AuCuAl2Se4 (I-4), [100]–[001] shear strain: +1.12%; r²SCAN0; computed smallest valence-to-conduction band gap at the same k-point: 2.658 eV
In4BAs5 (Imm2); r²SCAN+SOC (remark: doubtful: the gap is so narrow that the bands may be crossed or inverted); computed smallest valence-to-conduction band gap at the same k-point: 0.043 eV
NbS2IBr (P-1); rev-vdW-DF2; computed smallest valence-to-conduction band gap at the same k-point: 1.385 eV
brownmillerite-type Sr2In2O5, uniaxial [001] strain of +1%; HSE06 hybrid DFT; computed smallest valence-to-conduction band gap at the same k-point: 2.339 eV
YNaO2 (C2/m); HSE06 hybrid DFT; computed smallest valence-to-conduction band gap at the same k-point: 5.942 eV
WO3 (P-421m), (001)-plane biaxial strain: +1.5%; HSE06 hybrid DFT; computed smallest valence-to-conduction band gap at the same k-point: 3.036 eV [experimental value: unstrained WO3 (P21/c): smallest direct gap = 3.5 eV (direct optical gap, photoelectrochemical)]
InTaO4 (Cmmm), [010]–[100] shear strain: +1.5%; HISS; computed smallest valence-to-conduction band gap at the same k-point: 4.981 eV
MgTe (R-3m); HSE06+D3(BJ); computed smallest valence-to-conduction band gap at the same k-point: 2.975 eV [experimental value: MgTe (F-43m): band gap = 3.6 eV]
GaAl6BN8 (P-4m2), +2% biaxial strain in the (001) plane; HSE06 hybrid DFT; computed smallest valence-to-conduction band gap at the same k-point: 4.225 eV
ScSbF6 (C2/m), cell parameters taken from InSbF6; r²SCAN50; computed smallest valence-to-conduction band gap at the same k-point: 8.689 eV
ordered Sc0.4Ga0.2Al0.4N (R3m), cell parameters taken from Sc2InAl2N5; EV93; computed smallest valence-to-conduction band gap at the same k-point: 1.766 eV
ordered Cs0.5Rb0.5LiS (P4mm); vdW-DF2; computed smallest valence-to-conduction band gap at the same k-point: 2.374 eV
LiPbNO (R3m); HSE06 hybrid DFT; computed smallest valence-to-conduction band gap at the same k-point: 0.749 eV
KSc2BiO6 (R3), under an applied pressure of 8 GPa; GW (G₀W₀@HSE06); computed smallest valence-to-conduction band gap at the same k-point: 3.755 eV
Li4RaSb2 (R-3m); SCAN+rVV10; computed smallest valence-to-conduction band gap at the same k-point: 1.321 eV
MoO3 (P6322); HSE06 hybrid DFT; computed smallest valence-to-conduction band gap at the same k-point: 1.672 eV [experimental value: MoO3 (orthorhombic alpha-MoO3, Pnma): smallest direct gap = 3.2 eV (nanostructure, diffuse reflectance spectroscopy)]